Calculated properties

compound; symmetry; system; expt.; functional; result
Sn2Si3Ge5; I-4m2; -; -; GGA-PBEsol; "shear modulus (Hill average) 43.21 GPa; Young's modulus (Hill average) 106.9 GPa; elastic constant C11 132.6 GPa; elastic constant C12 24.27 GPa; elastic constant C13 46.26 GPa; elastic constant C33 112.1 GPa"
ScGa2Al2N5; P1; -; -; PET-OMat-S+D3(BJ) (machine-learned potential); "shear modulus (Hill average) 152.0 GPa; Young's modulus (Hill average) 370.9 GPa; highest zone-centre vibration of the computed cell 742.9 cm⁻¹; energy relative to the C2/m order 9.599 meV/atom; Poisson's ratio (Hill average) 0.220; longitudinal speed of sound in a polycrystal 8.814 km/s"
Sn4S5Se3; R3m; -2.25% uniaxial strain along [1-100]; unstrained SnS1.25Se0.75 (alloy, P-3m1): optical gap = 1.71 eV (300 K, piezoreflectance); HSE06@PBE; calculated smallest direct gap 1.237 eV
Ge3SiO8; #10; +0.8% uniaxial strain parallel to [001]; -; GGA-PBE; volume 9.3 Å³/atom
PO2; Fm-3m; -; -; GGA-PBE; volume 9.1 Å³/atom
FeBiO3; #99; biaxially strained by +1.6% in the (001) plane, cell otherwise fixed; -; LDA+U; mean electron effective mass 0.32 m_e
In3AlN4; Pm; -1% uniaxial strain along [100]; -; PET-OMAD-S (machine-learned potential); "energy relative to the unstrained cell 0.943 meV/atom; uniaxial stress, positive in tension -2.137 GPa"
NiMnCa2O6; #123; -; -; PET-OMat-S (machine-learned potential); "shear modulus (Hill average) 59.25 GPa; Young's modulus (Hill average) 152.2 GPa; elastic constant C11 240.2 GPa; elastic constant C12 67.70 GPa; elastic constant C13 65.61 GPa; elastic constant C33 188.6 GPa"